Computed values

Within HSE12s, cinnabar CdTe (P3_121, No. 152) is found to have an onset of strong absorption (10 per μm) of 2.912 eV, a reflectance at 589 nm of 31.62 %, a refractive index at 589 nm of 3.550, an extinction coefficient at 589 nm of 0.255, a refractive index at 193 nm of 1.501 and an extinction coefficient at 193 nm of 2.405. Measurements on CdTe (F-43m) find a refractive index of 2.67 (infrared).
Within r2SCAN+D3(BJ), Ga2Al4As3Sb3 (P3m1, No. 156) is found to have an onset of strong absorption (10 per μm) of 2.240 eV, a reflectance at 589 nm of 34.76 %, a refractive index at 589 nm of 3.839, an extinction coefficient at 589 nm of 0.351, a refractive index at 193 nm of 1.135 and an extinction coefficient at 193 nm of 2.567.
cubic SrTiO3 (+4.5% shear strain between [001] and [110]) was studied in r2SCAN, where its onset of strong absorption (10 per μm) equals 3.039 eV, its refractive index at 589 nm equals 2.551, its extinction coefficient at 589 nm equals 0.000 and its refractive index at 193 nm equals 1.633. In the lab, unstrained SrTiO3 (Pm-3m) shows a refractive index of 2.409 (single crystal, at 589 nm, Verneuil boule).
In3Al3P2As4 (P3m1) was studied in r2SCAN, where its onset of strong absorption (10 per μm) equals 2.452 eV, its reflectance at 589 nm equals 31.62 %, its refractive index at 589 nm equals 3.557, its extinction coefficient at 589 nm equals 0.203, its refractive index at 193 nm equals 1.360 and its extinction coefficient at 193 nm equals 2.605.
Within PBEsol, Na3CrH6 (C2/m, No. 12) (-0.5% biaxial strain in the (001) plane) is found to have an onset of strong absorption (10 per μm) of 3.310 eV, a reflectance at 589 nm of 12.54 %, a refractive index at 589 nm of 2.096, an extinction coefficient at 589 nm of 0.000, a refractive index at 193 nm of 1.715 and an extinction coefficient at 193 nm of 1.395.
γ-Ge3N4 (Fd-3m) (-0.8% biaxial strain in the (110) plane) was studied in HSE06, where its onset of strong absorption (10 per μm) equals 5.403 eV, its reflectance at 589 nm equals 16.25 %, its refractive index at 589 nm equals 2.351, its extinction coefficient at 589 nm equals 0.000, its refractive index at 193 nm equals 2.995 and its extinction coefficient at 193 nm equals 0.470. As measured, unstrained Ge3N4 (Fd-3m) has a refractive index of 2.4 (Brillouin scattering combined with laser ultrasonics).
Ca2BiSbO6 (R-3) was studied in PBEsol, where its onset of strong absorption (10 per μm) equals 2.967 eV, its reflectance at 589 nm equals 17.86 %, its refractive index at 589 nm equals 2.464, its extinction coefficient at 589 nm equals 0.000, its refractive index at 193 nm equals 2.024 and its extinction coefficient at 193 nm equals 1.211.
Within r2SCAN, La2Sn2O5Se2 (I4/mmm, No. 139) is found to have an onset of strong absorption (10 per μm) of 2.571 eV, a reflectance at 589 nm of 20.48 %, a refractive index at 589 nm of 2.613, a refractive index at 193 nm of 2.265 and an extinction coefficient at 193 nm of 1.405.
Within sX-LDA, LuCuO3 (Pbcm) is found to have an onset of strong absorption (10 per μm) of 3.168 eV, a reflectance at 589 nm of 20.26 %, a refractive index at 589 nm of 2.637, an extinction coefficient at 589 nm of 0.000, a refractive index at 193 nm of 1.595 and an extinction coefficient at 193 nm of 0.566.
SrW2S6 (C2/m, No. 12) was studied in HSE06, where its onset of strong absorption (10 per μm) equals 1.604 eV, its reflectance at 589 nm equals 30.50 %, its refractive index at 589 nm equals 2.965, its extinction coefficient at 589 nm equals 1.159, its refractive index at 193 nm equals 2.264 and its extinction coefficient at 193 nm equals 1.462.
Within MN12-L, HgTe (P3_221, No. 154) (-3.6% uniaxial strain along [0001]) is found to have an onset of strong absorption (10 per μm) of 1.889 eV, a reflectance at 589 nm of 50.01 %, a refractive index at 589 nm of 5.426, an extinction coefficient at 589 nm of 1.457, a refractive index at 193 nm of 1.176 and an extinction coefficient at 193 nm of 1.676. In the lab, unstrained HgTe (F-43m) shows a refractive index of 3.7.
Within HSE06+D3, MgAl2SnO6 (P-3m1, No. 164) (at 1.5 GPa) is found to have an onset of strong absorption (10 per μm) of 6.384 eV, a reflectance at 589 nm of 7.035 %, a refractive index at 589 nm of 1.722, an extinction coefficient at 589 nm of 0.010, a refractive index at 193 nm of 1.930 and an extinction coefficient at 193 nm of 0.159.